First-principles data

With r2SCAN, we obtain for YAg3PdO4 (P4/nmm, No. 129) a volume of 15.8 Å³/atom.

Calculations on Ti5MoSn2 (P-4m2, No. 115) with PBEsol yield a volume of 17.0 Å³/atom.

Calculations on BaIn2Se4 (Cccm, No. 66) with r2SCAN yield a volume of 32.1 Å³/atom.

Calculations on Au3HSe2O8 (P-1, No. 2) with r2SCAN yield a volume of 15.5 Å³/atom.

Calculations on CaMnN2 (P21/c) with r2SCAN yield a volume of 13.2 Å³/atom.

With r²SCAN+U, we obtain for Mg8VO9 (P-3m1, No. 164) a volume of 9.4 Å³/atom.

Measurements on FeAsO4 (P21/c) find a volume of 12.36 Å³/atom (diffraction). With r²SCAN+U, we obtain for FeAsO4 (ferric arsenate) (I41md, No. 109) a volume of 9.9 Å³/atom.

Calculations on Be19B2C9 (P63mc, No. 186) with r²SCANh yield a volume of 6.8 Å³/atom.

With r2SCAN, we obtain for Ag3ScGeO5 (Cc, No. 9) a volume of 13.1 Å³/atom.

Calculations on MgSbTe (P3m1) with r²SCAN+rVV10 yield a volume of 32.3 Å³/atom.

Calculations on CuNiF7 (Imma, No. 74) with r2SCAN yield a volume of 11.9 Å³/atom.

With HSE06, we obtain for La4YTi4N10 (I4/mmm, No. 139) a volume of 14.0 Å³/atom.